| crystal | symmetry | system | functional | remark | result | experiment |
|---|---|---|---|---|---|---|
| AuBa4PSTe | Pm, monoclinic | - | r2SCAN | - | volume 37.5 Å3/atom | - |
| Li3PdGa2Al3 | P-62m | - | HSE06 | - | calculated band gap 0.00 eV | - |
| HfN4Ti2Zr3 | Cm, monoclinic | - | PBEsol | - | reflectance R at λ = 589 nm 50.48 %; index of refraction at 589 nm 2.820; imaginary part of the refractive index at 589 nm 2.861; index of refraction at 193 nm 2.038; imaginary part of the refractive index at 193 nm 1.824 | - |
| HfAgCuIn | - | (110) film, about 14 Å thick | PBEsol | - | mean density of states in a window of roughly ±0.2 eV centred on EF 0.436 states/eV per atom | - |
| AgAl | Fd-3m, cubic | - | r2SCAN | - | volume 16.5 Å3/atom | AgAl (R-3m): volume 17.18 Å³/atom (diffraction) |
| Ba2MgAg2 | P4/mbm | neutral Ag interstitial, 30-atom cell | PBEsol | - | mean density of states in a window of roughly ±0.4 eV centred on EF 0.696 states/eV per atom | - |
| MgSc4Zr | P4/mmm, tetragonal | Lu-on-Sc substitution (next to 8 Sc and 4 Zr), 1 in every 16 substituted | PBEsol | - | mean density of states in a window of roughly ±0.4 eV centred on EF 1.435 states/eV per atom | - |
| ClHgTl | P4/nmm, tetragonal | (100) surface, 4.4 Å thick | r2SCAN | - | calculated smallest valence-to-conduction band gap at the same k-point 3.165 eV | - |
| TaCo2Al | Fm-3m | Sc substituting for Ta, 1 in 8 | PBEsol+DMFT | - | largest local d moment surviving at long times in the paramagnet 0.511 μ_B; largest unscreened (instantaneous) d-shell local moment 1.461 μ_B | - |
| AlHPRb | P6_3mc, hexagonal | (11-20) surface, 5.9 Å thick | HSE03 | - | E_vac − E_VBM 3.81 eV | - |
| Mg3O4V | Pm-3m, cubic | Mo-on-vanadium substitution, 1 in every 4 substituted | DD-RSH-CAM | - | calculated gap between the highest occupied and lowest unoccupied levels 1.543 eV; net μ_spin per cell 1 μ_B; highest spin magnetic moment among all atomic sites 2.677 μ_B | - |
| CaCo3O12V4 | Im-3, cubic | N-on-O substitution, 1 in every 24 substituted | PBEsol | - | mean density of states in a window of roughly ±0.4 eV centred on EF 0.800 states/eV per atom; spin polarization ratio near the Fermi energy -25.61 %; net μ_spin per cell 14.66 μ_B; highest spin magnetic moment among all atomic sites 1.322 μ_B | - |
| Na3Bi | P-3c1 | - | HSE06 | - | formation energy per atom -0.46 eV per atom | Na3Bi (P63/mmc): formation enthalpy -191 kJ/mol, or -0.494 eV/atom |
| wurtzite-derived orthorhombic N2SnZn | Pna2_1, orthorhombic | (100) surface, 8.8 Å thick | HSE06 | - | calculated band gap 0.86 eV | - |
| PdV4 | Fmmm, orthorhombic | (010) surface, 8.5 Å thick | SG4 | - | mean density of states in a window of roughly ±0.2 eV centred on EF 1.186 states/eV per atom | - |
| CaGa3Mg | I-4m2, tetragonal | - | MACE-MPA-0 (machine-learned potential) | - | formation energy per atom -0.38 eV per atom | - |
| Ca2Ir2In | - | (100) film, about 10 Å thick (on the ordered crystal's own axes), with Sr for the outermost Ca | LDA | - | workfunction 1.92 eV | - |
| CuInPt2 | I4/mmm, tetragonal | neutral In vacancy defect, 32-atom simulation cell | r2SCAN+SOC | - | mean density of states in a window of roughly ±0.4 eV centred on EF 0.345 states/eV per atom | - |
| BaBiI6Li | P312, trigonal | - | SevenNet-l3i5 (machine-learned potential) | - | C44 6.31 GPa; highest Γ-point phonon frequency of the simulation cell 161.0 cm-1; Poisson's ratio (Voigt–Reuss–Hill average) 0.331; polycrystalline longitudinal elastic wave velocity vl 2.071 km/s; transverse acoustic velocity vT in polycrystalline form 1.040 km/s; elastic-constant Debye temperature TD 97.35 K | - |
| AgInSO | P2/m | - | GAM | doubtful: the cell's symmetry or starting geometry may have kept it from a lower structure | formation energy per atom -0.49 eV per atom | - |
| Co9NbTiW | Amm2, orthorhombic | Al-on-Co substitution (next to 8 Co, 2 Nb and 2 W), 1 in every 18 substituted | HSE06 | - | mean density of states in a window of roughly ±0.4 eV centred on EF 0.352 states/eV per atom | - |
| Al2NbW12 | I4/m, tetragonal | - | OFR2 | doubtful: it includes the strain energy of another functional's geometry | mixing energy relative to AlW4 and NbW4 in the I4/m structure 19.95 meV/atom | - |
| TiTa2W8 | - | (001) film, about 14 Å thick (on the ordered crystal's own axes), with Mo for the outermost W | HSE06 | - | mean density of states in a window of roughly ±0.2 eV centred on EF 0.542 states/eV per atom | - |
| Ag2MgS4Ti | I-4, tetragonal | - | PBEsol | - | bulk modulus B0 66 GPa | - |
| FeNi4 | C2/m, monoclinic | (100) surface, 10.7 Å thick | PBEsol | - | workfunction 4.95 eV | FeNi4 (Fm-3m): work function 5 eV |
| N3Sc2Zr | Immm, orthorhombic | (001) surface, 14.3 Å thick | HSE12s | - | workfunction 2.26 eV | - |
| MnHgC4N4S4 | I-4 | As substituting for S, 1 in 8 | r2SCAN | - | net μ_spin per cell 11 μ_B; highest spin magnetic moment among all atomic sites 4.118 μ_B | - |
| In5Te8Zn | C2, monoclinic | neutral In vacancy defect (site 1 of 4), 28-atom supercell, elemental reference states | LDA | doubtful: it includes the strain energy of another functional's geometry | formation energy E_f 1.06 eV | - |
| ScZn2BiO6 | R3 | - | HSE06 | doubtful | calculated max. energy gap near EF 2.922 eV | - |
| InNNi3 | Pm-3m, cubic | P-on-N substitution, dopant: P, 25% | PBEsol | - | mean density of states in a window of roughly ±0.4 eV centred on EF 0.458 states/eV per atom | - |
| Au8CdCu5Zn2 | Cm | close pair | r2SCAN+SOC | doubtful: it includes the strain energy of another functional's geometry | E_int of the pair (< 0 for attraction) -0.208 eV | - |
| Pt2SSe5V | Cm, monoclinic | sheet, layer number N = 1 | r2SCAN+D3(BJ) | - | formation energy per atom -0.46 eV per atom | - |